Calculated properties

NbNiB (Pnma) / DFT (r2SCAN) / compression modulus: 271 GPa
Sm3Pd4As4 (Immm) / DFT (r2SCAN) (remark: 4f moments left out) / magnetic moment: 0.00 μB/atom
Al2Ge2S7 (Pmn21) / Meep, on r2SCAN with the gap of HSE06 / WGP extinction ratio at 193 nm: 42.9 dB / transmission of the wire grid at 193 nm: 18 %
strontium indate (Fd-3m) / hybrid DFT (HSE06) / V/N: 15.1 Å3/atom; vs measured: SrIn2O4 (Pnma): volume = 13.10 Å³/atom (diffraction)
B2 PdCu (Pm-3m) / DFT (r2SCAN) / hyperbolic window width ΔE: 0.00 eV / CIE 1976 a,b chroma: 3 / L*: 82 / a* (+ red, − green): 1 / b*: 3 / plasma energy (minimum over polarisation directions): 6.04 eV
BiInS2 (C2/m) / r2SCAN+rVV10 / formation energy from the elements: -0.57 eV per atom
ThCoBi (F-43m) / hybrid DFT (HSE06) / calculated band gap: 1.08 eV
NaGaSnP2 (R3m) / hybrid DFT (HSE06) / formation energy from the elements: -0.39 eV per atom
TiNbN (P4/mmm) / DFT-PBEsol / magnetic moment: 0.00 μB/atom
Sn3SbTe2 (Immm), (103) surface / r2SCAN+rVV10 / work function φ: 4.53 eV
CdSn3GeTe3Se2 (P3m1) / r2SCANh / calculated minimum vertical gap between the valence and conduction bands: 1.05 eV / calculated fundamental gap including spin–orbit effects: 0.85 eV / mass per unit volume: 5.93 g/cm3 / energy relative to the most stable decomposition products: 48 meV per atom
MgFe2PdO6 (R3) / r2SCAN+U / V/N: 10.3 Å3/atom
WSb2O6 (Pmn21) / DFT (r2SCAN) / mass per unit volume: 6.72 g/cm3 / energy relative to the most stable decomposition products: 21 meV per atom / cohesion energy: 5.16 eV per atom; vs measured: WSb2O6 (tungstibite, P21212): density = 6.9 g/cm³ (single crystal)
Ra3Sn (Pnma), (010)-oriented surface / DFT (r2SCAN) / work function φ: 2.23 eV
Mo3Te2Se4 (Cm), (201) surface / r2SCAN+rVV10 (remark: may be polar) / surface energy: 0.73 J/m2
Mg3AlHf12C4N12 (Im-3m) / DFT (r2SCAN) / compression modulus: 252 GPa